At the DFT (r2SCAN) level, Sc2Hf3Si4 (P2_1/c) shows a cell volume per atom of 18 Å³/atom.

At the DFT (r2SCAN) level, CaLa14Al (P4/mmm) shows a cell volume per atom of 36 Å³/atom.

At the r2SCAN+rVV10 level, UBr2Cl (Cmcm) shows a cell volume per atom of 29 Å³/atom.

At the r2SCAN+rVV10 level, Cs3RbPu2Br9 (C2/m) shows a cell volume per atom of 41 Å³/atom.

At the r2SCAN+rVV10 level, CsLi2NbS4 (I-42m) shows a cell volume per atom of 26 Å³/atom.

According to DFT (r2SCAN), BaAu2Al3 (C2/m) has a cell volume per atom of 22 Å³/atom.

According to DFT (r2SCAN), Zr5Zn3In (P6_3/mcm) has a cell volume per atom of 20 Å³/atom.

According to r2SCAN+rVV10, La4SiTeS2 (P2/m) has a cell volume per atom of 29 Å³/atom.

According to DFT (r2SCAN), Y7Ir2Se2 (Imm2) has a cell volume per atom of 25 Å³/atom.

According to r2SCAN+rVV10, Cs3NbTe2S2 (Fmm2) has a cell volume per atom of 42 Å³/atom.

At the r2SCAN+U+rVV10 level, Cr3H9S2O15 (P1) shows a cell volume per atom of 9 Å³/atom.

At the DFT (r2SCAN) level, La6AuSi2 (Immm) shows a cell volume per atom of 30 Å³/atom.

At the r2SCAN+rVV10 level, CuInBr4 (P-42c) shows a cell volume per atom of 30 Å³/atom.

At the r2SCAN+rVV10 level, C10H12F4I2N2O2 (P2_1/c) shows a cell volume per atom of 11 Å³/atom.

According to DFT (r2SCAN), Tl3RhO6 (R-3) has a cell volume per atom of 14 Å³/atom.

According to DFT (r2SCAN), Y2NiIrAl (Imm2) has a cell volume per atom of 19 Å³/atom.

At the r2SCAN+rVV10 level, Cs2Ba2USe6 (C2/m) shows a cell volume per atom of 40 Å³/atom.

According to DFT (r2SCAN), GdCoH3 (Cmcm) has a cell volume per atom of 10 Å³/atom.

At the DFT (r2SCAN) level, Sc5RuPd4 (P4/mmm) shows a cell volume per atom of 18 Å³/atom.

At the r2SCAN+rVV10 level, monoclinic KPb2Br5 shows a cell volume per atom of 31 Å³/atom.

At the DFT (r2SCAN) level, FrLiSO4 (Pnma) shows a cell volume per atom of 17 Å³/atom.

According to r2SCAN+U, La3Al2CrO9 (P-3m1) has a cell volume per atom of 11 Å³/atom.

According to r2SCAN+U+rVV10, RaFe2I8 (P-1) has a cell volume per atom of 45 Å³/atom.

At the DFT (r2SCAN) level, RbK3Zn2Sn2 (Pm) shows a cell volume per atom of 37 Å³/atom.

At the r2SCAN+U level, SrLaFe2O6 (P21/m) shows a cell volume per atom of 12 Å³/atom.

According to DFT (r2SCAN), Th2Zn17-type Pr2Fe17 (R-3m) has a cell volume per atom of 14 Å³/atom. Experiment gives it a volume of 13.95 Å³/atom (diffraction).

According to DFT (r2SCAN), Sr3Mg4Ga4 (Immm) has a cell volume per atom of 26 Å³/atom.

At the DFT (r2SCAN) level, Cs2PoF6 (P-3m1) shows a cell volume per atom of 21 Å³/atom.

According to DFT (r2SCAN), CsDy(SeO4)2 (P-3) has a cell volume per atom of 19 Å³/atom.

At the r2SCAN+rVV10 level, Pb4Bi2Te2Se5 (R-3m) shows a cell volume per atom of 31 Å³/atom.

According to DFT (r2SCAN), Sc2Mn3Ir (C2/m) has a cell volume per atom of 16 Å³/atom.

According to r2SCAN+rVV10, C4H7BF2N2O2 (P2_1/c) has a cell volume per atom of 9 Å³/atom. Experiment gives it a volume of 9.56 Å³/atom (120 K, diffraction).